Calculated properties

At the r2SCAN meta-GGA level, AcB6 (space group Pm-3m) shows a volume per atom of 10.6 Å³/atom.

At the DFT (PBEsol) level, YMg2In3 (space group Pmmm) shows a volume per atom of 23.2 Å³/atom.

According to r2SCAN meta-GGA, marcasite-type RuTe2 (space group Pnnm) has a volume per atom of 23.1 Å³/atom. When it is measured, the volume is 22.66 Å³/atom (diffraction).

According to r²SCAN+rVV10, Zn3WN4 (space group Pmn21) has a volume per atom of 12.1 Å³/atom.

At the HSE06 hybrid DFT level, Sr3Ga3Ge2TaO14 (space group P321) shows a volume per atom of 13.7 Å³/atom.

According to r2SCAN meta-GGA, Hf4N (space group Pm-3m) has a volume per atom of 18.2 Å³/atom.

According to r²SCAN+rVV10, Ba2ZnMoO6 (space group Fm-3m) has a volume per atom of 13.2 Å³/atom.

At the r2SCAN meta-GGA level, Ga2Si (space group I4_1/amd) shows a volume per atom of 17.0 Å³/atom.

According to r²SCAN+rVV10, In4GeS4 (space group Pa-3) has a volume per atom of 25.2 Å³/atom. In experiments on In4GeS4 (Pa-3), the volume is 24.75 Å³/atom (diffraction).

At the r²SCAN+rVV10 level, CaGeSe2 (space group P4/mmm) shows a volume per atom of 24.0 Å³/atom.

According to r2SCAN meta-GGA, Zn2PtO4 (space group Imma) has a volume per atom of 11.2 Å³/atom.

According to r2SCAN meta-GGA, Sc7Au2Se2 (space group Imm2) has a volume per atom of 21.3 Å³/atom.

At the r2SCAN meta-GGA level, Pd4Se (space group P-42_1c) shows a volume per atom of 15.8 Å³/atom.

According to r²SCAN+rVV10, MgCdZn2Te4 (space group I-42m) has a volume per atom of 30.9 Å³/atom.

At the r2SCAN meta-GGA level, Zn2Sn2Sb3P (space group C2) shows a volume per atom of 29.1 Å³/atom.

At the r2SCAN meta-GGA level, Sc4MgIn3 (space group I4/mmm) shows a volume per atom of 22.4 Å³/atom.

According to r2SCAN meta-GGA, ZnO (space group F-43m) has a volume per atom of 11.8 Å³/atom. In the lab, ZnO (P63mc) shows a volume of 11.90 Å³/atom (293 K, diffraction).

According to r²SCAN+U, LiNiNbO4 (space group P4_322) has a volume per atom of 10.8 Å³/atom.

At the r2SCAN meta-GGA level, K4TeO4 (space group P-1) shows a volume per atom of 20.2 Å³/atom.

At the r2SCAN meta-GGA level, Mg2Ga4Si5O18 (space group Cccm) shows a volume per atom of 13.9 Å³/atom.

According to r2SCAN meta-GGA, MnGe (space group P213) has a volume per atom of 14.4 Å³/atom.

According to r²SCAN+rVV10, Sc3Te4 (space group R3m) has a volume per atom of 28.7 Å³/atom.

According to r2SCAN meta-GGA, Sc3RuAg2 (space group Cmmm) has a volume per atom of 18.6 Å³/atom.

At the r2SCAN meta-GGA level, monticellite (CaMgSiO4) (space group Pnma) shows a volume per atom of 12.1 Å³/atom. Experimentally, it has a volume of 12.24 Å³/atom (diffraction).

According to r2SCAN meta-GGA, InWO4 (space group Cmmm) has a volume per atom of 12.1 Å³/atom.

According to r2SCAN meta-GGA, V6Ni16Si7 (space group Fm-3m) has a volume per atom of 11.5 Å³/atom.

At the r2SCAN meta-GGA level, ZnPo (space group F-43m) shows a volume per atom of 31.6 Å³/atom. Experimentally, ZnPo (F-43m) has a volume of 31.39 Å³/atom (diffraction).

At the HSE06 hybrid DFT level, Ca3AlSbO7 (space group I4mm) shows a volume per atom of 12.2 Å³/atom.

At the r²SCAN+rVV10 level, alpha-ZnP2 shows a volume per atom of 19.4 Å³/atom. In experiments on ZnP2 (P43212), the volume is 19.82 Å³/atom (diffraction).

According to r²SCAN+rVV10, Ag2Ga2Te3S (space group C2) has a volume per atom of 27.6 Å³/atom.

At the r²SCAN+U level, Sr4V3O10 (space group I4/mmm) shows a volume per atom of 12.2 Å³/atom.

According to r²SCAN+rVV10, YbMg2Bi2 (space group P-3m1) has a volume per atom of 29.2 Å³/atom. As measured, it has a volume of 29.57 Å³/atom (173 K, diffraction).